First-principles data

[rVV10] molybdenum sesquisulfide (Mo2S3) (P2_1/m): Mo spin magnetic moment ms = 0.00 μB
[HSE06] rock salt barium telluride (Fm-3m): calculated energy band gap = 2.33 eV
[vdW-DF2] awaruite (Ni3Fe): a-axis length = 3.634 Å [measured: a = 3.552 Å (Cu3Au (L1_2) type, ordered state)]
[PBE0] B2 ZrRu (Pm-3m): a-axis length = 3.250 Å [measured: a = 3.25 Å (diffraction)]
[LC-ωPBE] HgGdCsSe3 (Cmcm), r2SCAN+rVV10 optimized structure: calculated energy band gap = 6.88 eV [measured: band gap = 2.53 eV (orthorhombic, single crystal, (001) face)]
[optB86b-vdW] Cr2(SO4)3 (R-3): formation energy = -1.57 eV per atom [measured: formation enthalpy = -695.7 kcal/mol (298 K)]
[GLLB-SC] BiAgP2S6 (P-1), r2SCAN+rVV10 optimized structure: calculated energy band gap = 2.42 eV [measured: band gap = 1.7 eV (powder, 295 K, diffuse reflectance)]
[SCAN] geikielite (magnesium titanate) (R-3): a-axis length = 5.040 Å, length of lattice vector c = 13.829 Å [measured: a = 5.054, c = 13.905 Å (geikielite, powder, 298 K, after cooling from 890 C, X-ray diffraction)]
[RPBE] RhCeAs (Pnma): magnetic moment = 0.00 Bohr magnetons per atom
[vdW-DF-cx] CsCl-type CsBr (Pm-3m): vL = 2.54 km s⁻¹, transverse speed of sound = 1.52 km s⁻¹, θD = 148 K [measured: longitudinal speed of sound = 2.464 km/s (CsCl structure, polycrystal, derived from elastic constants and density, VRH average), transverse speed of sound = 1.413 km/s (CsCl type, single crystal, 286 K, Hill average of single-crystal constants, ultrasonic pulse), Debye temperature = 125 K]
[r2SCAN] calomel (mercury(I) chloride): a-axis length = 4.518 Å, length of lattice vector c = 11.065 Å [measured: a = 4.46, c = 10.91 Å (HgCl type)]
[HLE17] spinel zinc cobaltite, DFT+U geometry obtained with the r2SCAN functional: calculated minimum direct energy gap = 1.78 eV [measured: ZnCo2O4 (Fd-3m): band gap = 1.3 eV (film, x-ray photoemission and absorption with optical spectroscopy)]
[LAK] rock salt silver(I) fluoride (Fm-3m): calculated energy band gap = 0.32 eV [measured: band gap = 2.8 eV (4.8 K)]
[r2SCAN] lacunar spinel Nb4GaS8: a-axis length = 10.030 Å [measured: a = 9.985 Å (293 K, diffraction)]
[G0W0 from PBE] orthorhombic barium bromide, r2SCAN+rVV10 optimized structure: calculated energy band gap = 6.54 eV
[r2SCAN0] chalcopyrite CuGaSe2 (I-42d): formation energy = -0.71 eV per atom [measured: formation enthalpy = -316.6 kJ/mol]
[B3LYP] AgTaO3 (R3c): calculated energy band gap = 4.05 eV
[HSE06] niobium pentaiodide (NbI5) (P-1): volume = 45.8 Å^3/atom [measured: volume = 37.95 Å³/atom (diffraction)]
[r2SCAN0] thallium arsenic selenide (Tl3AsSe3) (R3m): calculated minimum direct energy gap = 2.14 eV [measured: band gap = 1.3 eV]
[vdW-DF3-opt2] chalcopyrite cadmium silicon phosphide: calculated energy band gap = 1.34 eV [measured: band gap = 2.2 eV (chalcopyrite, 298 K)]
[r2SCAN] perovskite neodymium scandate: formation energy = -3.80 eV per atom
[PBE+U] α-manganese(II) sulfate: Mn spin magnetic moment ms = 4.25 μB [measured: ordered moment = 4.8 μB (orthorhombic, for Mn, 4.2 K)]
[RPBE] NaCrSi2O6 (C2/c): a-axis length = 9.820 Å, lattice constant b = 8.898 Å, length of lattice vector c = 5.387 Å, unit cell parameter beta = 107.79 deg [measured: a = 9.579, b = 8.722, c = 5.267 Å (single crystal, 297 K, single-crystal X-ray diffraction, on the paper's own axes)]
[revPBE+D3] TbN (Fm-3m): elastic constant C33 = 358 GPa, elastic constant C44 = 118 GPa, elastic constant C66 = 118 GPa